DFT results

| formula | space group | case | theory | remark | result | lab value |
|---|---|---|---|---|---|---|
| O$_4$PbZr | I4$_1$/a, No. 88 | - | r2SCAN | - | min. mode Gruneisen parameter at Γ (wavenumbers over 50 cm⁻¹) -0.05; Grüneisen parameter γ of the highest Γ-point mode 1.07; pressure coefficient of the highest zone-center phonon frequency 4.18 cm⁻¹ per GPa; maximum phonon frequency ω$_{max}$ at the Gamma point (no NAC) 659 cm⁻¹; pressure derivative of the highest Raman-active phonon frequency 4.18 cm⁻¹ per GPa; bulk modulus B under hydrostatic conditions 169 GPa | - |
| Al$_2$P$_4$Sr$_3$ | C2/c, No. 15 | - | AMSET without the carriers' screening of phonons (r2SCAN's bands fitted to HSE06's, with spin-orbit coupling) | - | ratio of POP to total scattering rate for holes in the pristine crystal at T = 600 K 98 %; p-type power factor anisotropy at 600 K (AMSET, best-axis peak over worst-axis value at the same doping) 6.4; doping-optimised p-type AMSET power factor along the most favourable axis at 600 K 8.5 μW/(cm K²); hole conductivity σ$_p$ from AMSET (10¹⁹ holes/cm³, 600 K) 25 S/cm; hole drift mobility μ computed using AMSET at a carrier density of 10¹⁹ cm⁻³ and 600 K 15 cm²/(V s) | - |
| ordered Ti$_2$In$_{0.5}$Al$_{0.5}$N | P$\bar{3}$m1, No. 164 | - | r2SCAN | - | E$_f$ -1.24 eV per atom | - |
| Au$_3$BaBi$_3$ | Pmmn, No. 59 | - | PBEsol | - | V/N 27.0 Å^3/atom | - |
| ordered Sc$_{0.25}$Ga$_{0.75}$N | Cm, No. 8 | - | evGW0 from r2SCAN | - | minimum direct band gap (evGW0) 3.75 eV | - |
| Cs$_2$LiMnO$_4$ | Cmc2$_1$, No. 36 | - | r2SCAN+U | - | shear modulus 13 GPa; Young's modulus 34 GPa | - |
| Au$_3$Lu$_3$Sb$_4$ | I$\bar{4}$3d, No. 220 | - | strained cells' stresses (r2SCAN) | - | P-wave modulus (AMSET input) 145 GPa | - |
| InNOZn | Pmc2$_1$, No. 26 | - | r2SCAN | - | V/N 13.7 Å^3/atom | - |
| ordered In$_{0.2}$Ga$_{0.8}$Sb | Imm2, No. 44 | temperature: 300 | r2SCAN | - | phonon thermal conductivity along the c axis at 300 K from r2SCAN Boltzmann transport calculations 15.55 W m⁻¹ K⁻¹ | In0.2Ga0.8Sb (alloy, F-43m): thermal conductivity = 0.068 W/(cm K) (polycrystal, 300 K) |
| trigonal magnesium antimonide | - | - | r2SCAN+rVV10 | - | bulk modulus K 47 GPa | bulk modulus = 36.4 GPa (resonant ultrasound spectroscopy) |
| Sc3MgCu4 | R-3m | - | r2SCAN | - | rms group velocity of electrons at the Fermi energy 4.85 10⁵ m/s; ω$_p$ (E ∥ a) 4.46 eV; b-axis plasma frequency 4.46 eV; c-axis plasma frequency 4.17 eV | - |
| Al$_2$Au$_4$Ca | I4/mmm, No. 139 | - | G₀W₀@r2SCAN | - | G0W0 electron lifetime at 2 eV 11.7 fs; G₀W₀ IMFP for 2 eV electrons 9.0 nm; G₀W₀ IMFP for 5 eV electrons 1.5 nm; hot-hole lifetime at 2 eV (G0W0) 10.2 fs; G0W0 hole inelastic mean free path at 2 eV 8.5 nm | - |
| Cu$_4$HfTe$_4$ | P$\bar{4}$3m, No. 215 | - | r2SCAN | - | high-frequency relative permittivity 9.42; lowest Γ-point optical vibrational wavenumber 62 cm⁻¹; ω$_{max}$(Γ) with LO–TO splitting 229 cm⁻¹; mean polar phonon frequency 138 cm⁻¹; smallest eigenvalue of the total (electronic + ionic) static dielectric tensor 10.1 | - |
| monoclinic erbium oxyhydroxide | - | - | the Bethe-Salpeter equation for an X-ray absorption spectrum (on r2SCAN's bands) | at one of O's 2 sites | O K-edge XANES first-peak cross section (BSE) 1.60 Mb | - |
| CNiY (101) | P4$_2$/mmc, No. 131 | ISPIN = 1 | r2SCAN | - | electron work function 2.82 eV | - |
| AlAsGa$_2$Te$_3$ | Cm, No. 8 | - | HSE06 | - | E$_f$ -0.46 eV per atom | - |
| CHf$_4$O | P2$_1$/c, No. 14 | - | r2SCAN+rVV10, for the best-conducting or the mean polarisation | above a zero of ε1 at 2.04 eV that is too damped to count | lowest plasmon energy ħω_p (highest-conductivity or averaged polarization) 17.16 eV | - |
| As$_4$BeCdGe$_2$ | I$\bar{4}$, No. 82 | - | ensemble Monte Carlo (on r2SCAN's valleys corrected by HSE06) | - | electron velocity roll-off from the peak field E$_p$ to 2E_p 13 %; electron peak velocity v$_{peak}$ 0.994 10⁷ cm/s; electric field to reach 90% of the maximum electron drift velocity 12 kV/cm; electron drift mobility in the field direction from Monte Carlo simulation 1400 cm²/(V s); average carrier energy for electrons under a 100 kV/cm applied field 0.422 eV; average electron velocity over the first 50 nm at 100 kV/cm 1.77 10⁷ cm/s | - |
| rock-salt lutetium bismuthide | Fm$\bar{3}$m, No. 225 | - | r2SCAN+rVV10 | - | magnetization M 0.00 μB/atom | - |
| Pt$_2$Se$_3$Tl | P$\bar{3}$m1, No. 164 | - | r2SCAN's bands fitted to HSE06's (with spin-orbit coupling) | - | energy gap E$_g$ of the band structure used, at the HSE06+SOC level 0.50 eV | - |
| BaBi$_2$Rh | Cmcm, No. 63 | - | PBEsol | - | V/N 29.1 Å^3/atom | - |
| GaSn2Bi | R3m | - | r2SCAN, with independent particles | - | optical constant k of the film at 248 nm 2.87; film RI at 248 nm 1.41 | - |
| Ga$_2$GeNa$_2$S$_6$ | Fdd2, No. 43 | - | r2SCAN | - | ρ 2.86 g/cm^3; energy relative to competing phases -28 meV atom⁻¹; cohesion energy 3.63 eV per atom | density = 2.944 g/cm³ (orthorhombic, from X-ray cell) |
| ordered CuGa$_{0.5}$Al$_{0.5}$Te$_2$ | I$\bar{4}$, No. 82 | - | derived from AMSET without the carriers' screening of phonons (r2SCAN's bands fitted to HSE06's, with spin-orbit coupling), and from the phonons' Boltzmann equation (r2SCAN+rVV10) | - | maximum p-type thermoelectric figure of merit at 600 K (κ$_L$ scaled from 300 K) 0.246 | - |
| AuLi$_6$ (130) | Cmcm, No. 63 | - | PBEsol | - | specific surface energy 0.59 J/m^2 | - |
| Ag$_2$BaKTe$_4$ (105) | I4mm, No. 107 | - | r2SCAN+rVV10 | - | specific surface energy 0.45 J/m^2 | - |
| AuIn$_2$Na | Cmcm, No. 63 | - | optB86b-vdW | - | magnetization M 0.00 μB/atom | - |
| CLa$_3$Pb | Pm$\bar{3}$m, No. 221 | - | r2SCAN, quasi-harmonic to first order | - | α$_V$/3 at 300 K (r2SCAN) 7.4 ×10⁻⁶ K⁻¹; r²SCAN mean coefficient of linear thermal expansion (CLTE) between 300 and 1000 K 7.7 ×10⁻⁶ K⁻¹; r2SCAN-calculated mean Grüneisen constant at 300 K 1.00; thermal pressure coefficient αK_T at 300 K calculated with r²SCAN 1.40 MPa/K | - |
| CaGaGe | P63/mmc | - | r2SCAN | - | phonon-limited resistivity at 300 K along the most conductive direction (r2SCAN, with any spin-orbit correction) 76.14 μΩ cm | - |
| AlSiSe3 | P-31m | - | HSE06 | - | computed E$_g$^dir 3.00 eV | - |
| O$_3$SbSc | R3m, No. 160 | - | r2SCAN | - | shear modulus 36 GPa; Young's modulus 95 GPa | - |
| Ag$_2$Ga$_9$Mg$_3$ | Immm, No. 71 | - | r2SCAN | - | V/N 18.0 Å^3/atom | - |